## AlB2-type HfB2 (P6/mmm)
MS2 results
atomic volume: 9.8 Å^3/atom
experiment: volume 9.90 Å³/atom (diffraction)

## gamma-CuI (F-43m), on the r2SCAN+rVV10 structure
RPA results
ΔH$_{f}$: -0.31 eV atom⁻¹
experiment: formation enthalpy -67.8 kJ/mol, or -0.351 eV/atom (marshite, 298 K)

## rock salt ScN
r2SCAN results
atomic volume: 11.4 Å^3/atom
experiment: volume 11.39 Å³/atom (diffraction)

## hübnerite (manganese tungstate)
rVV10 results
remark: in its own antiferromagnetic order
net magnetization: 0.00 μB per atom

## intermetallic Hf$_{5}$Sn$_{3}$ (#193)
AM05 results
ΔH$_{f}$: -0.46 eV atom⁻¹

## Ca2MgSi2O7 (P-421m)
r2SCAN+D3 results
atomic volume: 12.5 Å^3/atom
experiment: volume 12.81 Å³/atom (300 K, diffraction)

## hcp Ho
AM05 results
bulk elastic modulus: 43 GPa
experiment: bulk modulus 39.7 GPa (298 K, isothermal)

## CoSn-type RhPb
PBE+D3 results
ΔH$_{f}$: -0.04 eV atom⁻¹
experiment: formation enthalpy -33 kJ/mol, or -0.171 eV/atom (high-temperature direct synthesis calorimetry)

## lanthanum nickel oxide LaNiO$_{2}$ (#123)
rVV10 results
Ni spin moment: 0.70 μB

## anduoite (RuAs$_{2}$), on the r2SCAN structure
DD-RSH-CAM with spin-orbit coupling results
calculated band gap: 0.77 eV
experiment: band gap 0.8 eV (powder, 300 K, optical reflectance)

## NbIr (P4/mmm)
AM05 results
atomic volume: 15.5 Å^3/atom
experiment: volume 15.66 Å³/atom (diffraction)

## C15 HfZn$_{2}$ (#227)
HSE06+D3 results
net magnetization: 0.37 μB per atom

## wurtzite InN
optB88-vdW results
polycrystalline shear modulus G: 52.5 GPa
Young's modulus (isotropic average): 138 GPa
isotropic Poisson's ratio: 0.315
elastic stiffness constant C$_{11}$: 202 GPa
elastic stiffness constant C$_{12}$: 96.3 GPa
elastic stiffness constant C$_{13}$: 78.8 GPa
experiment: C12 104 GPa (298 K); InN (P63mc): C11 225 GPa (film, grazing-incidence inelastic x-ray scattering), C13 108 GPa (film, grazing-incidence inelastic x-ray scattering)

## VOCl (#59)
r2SCANh results
atomic volume: 17.0 Å^3/atom
experiment: volume 16.44 Å³/atom (diffraction)

## C15 ZrMo$_{2}$
revTPSS results
elastic stiffness constant C$_{33}$: 277 GPa
elastic stiffness constant C$_{44}$: 70.5 GPa
elastic stiffness constant C$_{66}$: 70.5 GPa

## α-ZrW$_{2}$O$_{8}$
revTPSS results
elastic stiffness constant C$_{33}$: 146 GPa
elastic stiffness constant C$_{44}$: 25.9 GPa
elastic stiffness constant C$_{66}$: 25.9 GPa
experiment: C44 27.4 GPa (alpha, cubic, 300 K, resonant ultrasound)

## LuFe2O4 (R-3m)
vdW-DF2 results
Fe spin moment: 3.37 μB

## Ce$_{6}$Si$_{4}$S$_{17}$ (#2)
r2SCAN+D3 results
Ce spin moment: 1.00 μB

## AgPd(IO$_{3}$)$_{3}$ (#2), on the r2SCAN structure
G0W0@r2SCAN, plus r2SCAN's shift by spin-orbit coupling results
calculated min. direct gap: 3.49 eV

## rubidium lead chloride RbPb$_{2}$Cl$_{5}$ (#14), on the r2SCAN+rVV10 structure
G0W0@r2SCAN results
calculated min. direct gap: 5.78 eV
experiment: band gap 4.83 eV (monoclinic)

## AgVO$_{2}$(IO$_{3}$)$_{2}$ (#56)
PBEsol results
ΔH$_{f}$: -0.90 eV atom⁻¹

## wurtz-stannite Cu$_{2}$CdSiS$_{4}$
r2SCAN+D3 results
length of lattice vector a: 7.569 Å
lattice parameter b: 6.397 Å
unit-cell edge length c: 6.208 Å
experiment: a = 7.609, b = 6.481, c = 6.249 Å (single crystal, 296 K, single-crystal XRD, on the paper's own axes)

## europium manganese oxide EuMnO$_{3}$ (#62)
PBE0 results
net magnetization: 0.40 μB per atom

## CsHoZnTe3 (Cmcm)
r2SCAN+D4 results
atomic volume: 35.9 Å^3/atom
experiment: volume 35.31 Å³/atom (153 K, diffraction)